DFT results

Formula, Symmetry, Case, Functional, Volume [Å³ per atom], expt.
CoPdGe2, P21, -, PET-OMat-S (machine-learned potential), 14.3, -
PdCuIn, P3m1, -, GGA-PBE, 16.4, -
BaAg2S2, P-3m1, -, r²SCAN+D3(BJ), 23.8, volume = 23.97 Å³/atom (diffraction)
body-centered cubic molybdenum, -, -, GGA-PBE, 15.8, volume = 15.57 Å³/atom (diffraction)
alpha-titanium, -, -, GGA-PBEsol, 16.7, volume = 17.66 Å³/atom (diffraction)
GeF2, Pnma, +1.5% uniaxial strain along [010], rev-vdW-DF2, 16.1, unstrained GeF2 (P212121): volume = 16.73 Å³/atom (diffraction)
In2Al4N3As3, Cm, -, GGA-PBEsol, 17.4, -
Sb2Se2Te, R-3m, biaxially strained by +1% in the (0001) plane, LDA, 27.2, unstrained Sb2Se2Te (R3m): volume = 28.79 Å³/atom (diffraction)
TaNbN2, Fdd2, -, GGA-PBEsol, 10.6, -
TiCrC, R3m, -, MACE-MPA-0 (machine-learned potential), 11.0, -
Fe2IrPd, P4/mmm, -1.6% biaxial strain in the (001) plane, GGA-PBE, 13.4, -
Cu2TaNbO6, R3, -, GGA-PBE, 11.3, -